First-principles data

We ran HSE on rhombohedral cadmium cyanamide (R-3m) and found that its calculated bandgap is 3.63 eV.
When Co2IrAl4 (R-3m) (on the lattice of Co2NiAl4) is calculated with optPBE-vdW, the density of states within about 0.2 eV of the Fermi energy is 0.583 states/eV per atom.
When Zr2Ti2Ge3 (C2/m) is calculated with r²SCAN, the E_f is -0.43 eV/atom.
We ran r²SCAN+rVV10 on triclinic C18H10S4 (P-1) (at 2 GPa) and found that its m_h* (harmonic average over directions) is 1.020 m0.
When LuSc3O6 (R-3) is calculated with GGA-PBEsol, the V/N is 12.8 Å3/atom.
We ran GGA-PBEsol on trigonal PtCs2C6N6 (P-31m) and found that its B_0 is 13 GPa.
When trigonal TaCrMo2N4 (P-3m1) is calculated with HSE12s, the B_0 is 356 GPa.
We ran GGA-PBEsol on orthorhombic AlCo3Mn2 (Cmmm) (-1% uniaxial strain along [001]) and found that its magnetic moment per atom is 1.34 Bohr magnetons per atom.
When Ga8In4AsPSb10 (Cm) is calculated with PET-OMAD-S (machine-learned potential), the lowest q = 0 optical phonon frequency ν_opt (minus sign if imaginary) is 22.45 cm-1.
When tetragonal Zn2NaCsP2 (P4mm) is calculated with GGA-PBEsol, the m_h* (harmonic average over directions) is 0.441 m0, the shear modulus (VRH average) is 12.60 GPa, the Young's modulus (Voigt–Reuss–Hill average) is 32.68 GPa, the elastic stiffness constant C11 is 84.96 GPa and the elastic stiffness constant C12 is 10.27 GPa.
When Pb3CdSe2Te2 (R-3m) (+0.75% biaxial strain in the (11-20) plane) is calculated with r²SCAN, the m_h* (harmonic average over directions) is 0.348 m0, the strain energy E_s is 0.607 meV atom⁻¹ and the avg. in-plane stress (+ = tension) is 0.468 GPa.
When monoclinic Cu2SiS3 (Cc) (at 2.5 GPa) is calculated with r²SCAN0, the calculated bandgap is 3.69 eV. Experiment gives Cu2SiS3 (Cc) at ambient pressure a band gap of 2.56 eV (powder).